Computed values

We ran PBEsol on tetragonal strontium thioaluminate (#97) and found that its Hill shear modulus is 24.99 GPa, its E$_{VRH}$ is 62.04 GPa, its stiffness matrix element C11 is 61.65 GPa, its stiffness matrix element C12 is 22.24 GPa and its stiffness matrix element C13 is 20.11 GPa.

When tetragonal PtFe$_{2}$Pd (#123) is calculated with HSE06 (remark: doubtful: the run may have ended in a false, metastable or unconverged electronic or spin state), the mean density of states in a window of roughly ±0.4 eV centred on E$_{F}$ is 0.428 states/eV per atom, the spin polarization around the Fermi energy is -51.47 % and the maximum phonon frequency at Γ (simulation cell) is 242.7 cm⁻¹.

Measurements on TeO3 (R-3c) find a volume of 11.27 Å³/atom (diffraction). When rhombohedral tellurium trioxide (#167) is calculated with PET-OMat-S (machine-learned potential), the volume is 12.2 Å3/atom.

We ran rVV10 on monoclinic HPbSeCl (#12) (under biaxial strain of +3% in the (001) plane, other dimensions fixed) (remark: without LO-TO splitting) and found that its top zone-centre optical mode is 2258 cm⁻¹.

When monoclinic GaAlSSe$_{2}$ (#9) ((001) biaxial strain, ε = -4.5%) is calculated with r2SCAN (remark: without LO-TO splitting), the top zone-centre optical mode is 501 cm⁻¹.

Experiment gives TaV2 (Fd-3m) a volume of 15.29 Å³/atom (diffraction). When C15 TaV$_{2}$ (#227) is calculated with PET-MAD-S 1.6 (machine-learned potential), the volume is 14.9 Å3/atom.

We ran HSE06 on cubic TaNi$_{5}$ (#216) and found that its calculated VBM–CBM gap is 0.00 eV.

When CaMgSi3 (Pmn21) is calculated with r2SCAN, the lattice parameter along the a axis is 4.145 angstrom, the cell length b is 8.122 angstrom, the lattice parameter c is 6.700 angstrom, the theoretical density is 2.189 g/cm³, the average nearest-neighbor distance is 2.534 angstrom and the mean separation ⟨d⟩ between silicon and its 4 closest neighbors is 2.503 angstrom.